DFT results

Task: estimate the r2SCAN result for CdIn2N4Si(112) surface (I-42m) (remark: may be polar).
Answer: specific surface energy 2.09 J m⁻²

Q: What does r2SCAN+rVV10 give for LaGaBiSb (C2221)?
A: The shear modulus is 37 GPa and the Young modulus is 92 GPa.

Q: What does r2SCAN+rVV10 give for Cl4MnTl2(10-1) surface (P2_1/m)?
A: The specific surface energy is 0.16 J m⁻².

Q: What does r2SCAN+U give for a neutral Ni vacancy (V_{Ni}) in murdochite-type MnNi6O8 (Ni-rich regime)?
A: The formation enthalpy is 3.97 eV.

Q: What does the study of a defect (r2SCAN, against HSE06's band edges) give for a vanadium substitutional on Al in AlCa3Na3P4 (P6_3mc)?
A: The ΔE_f of the defect at midgap under optimal growth conditions for its formation is 0.29 eV.

Q: What does r2SCAN give for Ge2Pt3 (Cmcm)?
A: The shear modulus is 54 GPa and the Young modulus is 149 GPa.

Q: What does r2SCAN give for NiTa(021) surface (Cmcm) (spin polarisation off)?
A: The specific surface energy is 2.69 J m⁻².

Task: estimate the r2SCAN result for CdDyIn (P-62m) (remark: 4f levels left out).
Answer: calculated electronic band gap 0.00 eV

Q: What does r2SCAN give for MnO2Rb (P-1)?
A: The ΔH_f is -1.97 eV atom⁻¹.

Task: estimate the r2SCAN0 result for distorted rutile MoO2 (spin polarisation off).
Answer: volume 10.7 Å³/atom
In experiments on MoO2 (P21/c), the volume is 10.96 Å³/atom (diffraction).

Task: estimate the HSE06 result for BeCu2SiTe4 (I-42m).
Answer: calculated lowest direct bandgap 1.05 eV

Q: What does r2SCAN+rVV10 give for Cu2SSe2Si (Cmc2_1)?
A: The ΔH_f is -0.40 eV atom⁻¹.

Q: What does r2SCAN give for Cu2Ge2Th (I4/mmm)?
A: The volume is 17.5 Å³/atom.

Task: estimate the r2SCAN+rVV10 result for Ga10La2Ni (I4/mmm).
Answer: magnetic moment 0.00 μB/atom

Task: estimate the r2SCAN result for O11P4Zn (P-1).
Answer: bulk elastic modulus 36 GPa

Task: estimate the HSEsol result for MgPb7Sn8Te16 (Cm).
Answer: magnetic moment 0.00 μB/atom

Q: What does r2SCAN, from the Fermi surface give for Sc2Si4W3 (Pnma)?
A: The average plasma frequency is 1.21 eV.

Q: What does r2SCAN give for InNi4Zr (F-43m)?
A: The site magnetic moment (max.) is 0.08 μB, the magnetisation μ_0M is 0.03 T and the modulus of the electron spin polarization P(E_F) is 19 %.

Q: What does an optimally tuned hybrid (PBE-based) give for C2F6 (C2/m)?
A: The calculated E_g,dir − E_g,fund (OT hybrid functional) is 0.77 eV, the SR exact-exchange weight from optimal tuning is 47.2 % and the Wannier spread Ω of the orbital used for tuning is 1.03 Å².

Q: What does PBEsol give for Ir2Sn3 (P6_3/mmc)?
A: The bulk elastic modulus is 147 GPa.

Q: What does r2SCAN give for Bi31MnO32Se16 (P4mm) (remark: the magnetic order is undecided)?
A: The site magnetic moment (max.) is 3.16 μB, the magnetisation μ_0M is 0.03 T and the energy by which FM order is favored over the best competing order is 0.0 meV per magnetic atom.

Q: What does r2SCAN give for CsCl-type BeCo(100) surface?
A: The ΔE_O* (r2SCAN) is -1.27 eV, the ΔE_C* (r2SCAN) is 1.01 eV and the r²SCAN adsorption energy difference ΔE_C* − ΔE_O* is 2.285 eV.

Q: What does evGW0 give for ZnInAlS4 (I-4)?
A: The calculated electronic band gap is 4.05 eV.

Task: estimate the r2SCAN result for Ga5O8Zn(100) surface (F-43m) (remark: perhaps lowered by a distortion).
Answer: specific surface energy 0.45 J m⁻²

Task: estimate the HSE06 result for a neutral O vacancy (V_{O}) in AcGaO3 (Pm-3m) (O-rich regime).
Answer: formation enthalpy 5.41 eV

Task: estimate the r2SCAN+U result for Ga4O9V2 (C2/m).
Answer: ρ 5.40 g/cm³ and ΔE vs. competing phases 5 meV atom⁻¹

Task: estimate the r2SCAN result for Cu10Sn3 (P6_3/m).
Answer: ρ 9.13 g/cm³, ΔE vs. competing phases 31 meV atom⁻¹, cohesive energy per atom 3.72 eV atom⁻¹ and density of states at the Fermi level 0.22 per eV per atom
Measurements on Cu10Sn3 (ζ-bronze, P63) find a density of 8.95 g/cm³ (directly measured density).

Q: What does HSEsol give for Bi8Ca8Se32TiY7 (C2/m)?
A: The ΔH_f is -1.49 eV atom⁻¹.

Task: estimate the HSE06 result for Mg5P4Sr (P-3m1).
Answer: volume 21.2 Å³/atom

Q: What does r2SCAN give for N4ZnZr6 (P6_3/mmc)?
A: The volume is 14.7 Å³/atom.

Task: estimate the HSE06 result for AgGaMgSe3 (C222).
Answer: calculated electronic band gap 1.60 eV

Q: What does HSE06 give for Ge2O6V (C2/c) (remark: the magnetic order is undecided)?
A: The site magnetic moment (max.) is 0.77 μB, the magnetisation μ_0M is 0.10 T and the energy by which FM order is favored over the best competing order is 0.0 meV per magnetic atom.